DFT results

With GGA-PBEsol, we obtain for ordered Si0.5Sn0.5 [F-43m] a volume of 27 Å³ per atom.
Calculations on GaZnNi2 [Pmm2] (-0.75% strain applied along the [001] axis) with GGA-PBE yield a density of states within about 0.4 eV of the Fermi energy of 0.512 states/eV per atom, an E_strain of 0.013 meV atom⁻¹ and a uniaxial stress (tension positive) of 0.050 GPa.
With MACE-MPA-0 (machine-learned potential), we obtain for ordered Na0.5Li0.5TaO3 [R3] a minimum optical phonon frequency ω_min at the Γ point (imaginary modes negative) of 99.34 cm^-1.
Calculations on ordered Ge0.125Si0.875 [Amm2] (at 3 gigapascals) with Tersoff (force field) yield a volume of 20 Å³ per atom.
Calculations on Ni3CoRb2F10 [P-1] with PBE+U yield a magnetization M of 0.6 μB/atom.
With r²SCAN, we obtain for NbLaBa2O6 [C2/m] (-1.5% equibiaxial strain in (010)) a volume of 16 Å³ per atom. Measurements on unstrained NbLaBa2O6 (C2/m) find a volume of 16.10 Å³/atom (diffraction).
Calculations on ordered GaP0.5As0.5 [Cm] with LAK (remark: doubtful: it includes the strain energy of another functional's geometry) yield a formation enthalpy of -0.5 eV atom⁻¹.
With GGA-PBEsol, we obtain for OsSe2 (osmium diselenide) [Pnnm] a mass density of 10.55 g/cc, a mean nearest-neighbour (NN) spacing of 2.449 Å, an a-axis lattice constant of 4.843 Å, a lattice parameter b of 5.957 Å, a unit-cell edge length c of 3.800 Å and an average distance from the Os site to its 6 nearest neighbors of 2.461 Å.